Calculated properties

Zr5ZnSn3 [No. 193], gold on the zinc site, 1 in every 4 substituted / DFT (PBEsol) / mean density of states in a window of roughly ±0.4 eV centred on E_F: 0.724 states/eV per atom
(0001)-oriented RhZn2Ga surface [No. 194], 4.0 Å thick layer / r2SCAN meta-GGA / average nearest-neighbor distance ⟨d_NN⟩: 2.449 angstrom / height difference between the highest and lowest nuclei in the film: 2.482 angstrom / min. internuclear distance: 2.415 angstrom
lutetium pyrogermanate [No. 12] / HSE06+BSE / refractive index at λ = 589 nm from the Bethe–Salpeter equation: 1.914
ZrTiAs2Te2 [No. 44], neutral titanium vacancy defect, 30-atom cell, μ_i = μ_i(pure element) / HSE06 hybrid DFT (remark: doubtful: it includes the strain energy of another functional's geometry) / formation energy E_f: 4.83 eV
(010)-oriented SrZnSn2 surface [No. 11], 4.5 Å thick layer / WC (remark: doubtful: the reference from which the result counts may be unsound) / surface formation energy: 0.74 J/m²
Ca2AgGaSe4 [No. 121] / DFT (PBEsol) / static dielectric constant ε_0: 8.6
(010)-oriented In2PSb surface [No. 8], 6.6 Å thick layer / DFT-LDA / calculated energy band gap: 0.43 eV
InLaSe3 [P21/m] / MACE-MPA-0 (machine-learned potential) / cell volume per atom: 31.0 Å³/atom
MnBiSe2Br, (001) slab, about 13 Å thick, with indium in place of the outermost bismuth / HSE06 hybrid DFT / work function Φ: 5.37 eV
(001)-oriented Sc3SeS2 surface [No. 71], 16.7 Å thick layer / HSE06 hybrid DFT (remark: doubtful: it includes the strain energy of another functional's geometry) / surface formation energy: 1.23 J/m²
Hf2NbCN2 [No. 107], tantalum on the hafnium site (next to 4 C and 2 N), 1 in every 10 substituted / DFT (PBEsol) / substitutional energy: 0.80 eV
hexagonal tungsten trioxide [No. 191], titanium on the tungsten site, 11.1% Ti doping / WC / calculated largest gap near E_F: 0.569 eV / calculated HOMO-LUMO gap: 0.000 eV; vs lab value: WO3 (P6/mmm): band gap = 2.81 eV (nanostructure, UV-vis diffuse reflectance)
SnSSe [C2/c], sheet, 1 layer / DFT-LDA (remark: doubtful) / effective mass of electrons: 0.34 mₑ
WMo2Se2Te4 [No. 187], neutral hydrogen at an interstitial site, supercell size: 36 atoms / DFT (PBEsol) (remark: doubtful) / net spin magnetisation per cell: 0.000 μ_B / largest single-site spin moment (m_max): 0.000 μ_B
(010)-oriented AuAlS2 surface [No. 13], 3.5 Å thick layer / r2SCAN meta-GGA / ionization potential: 5.53 eV
Ta4GaB [P4/mcc], (110) surface, 8.5 Å film / r2SCAN meta-GGA (remark: doubtful) / mean density of states in a window of roughly ±0.2 eV centred on E_F: 0.696 states/eV per atom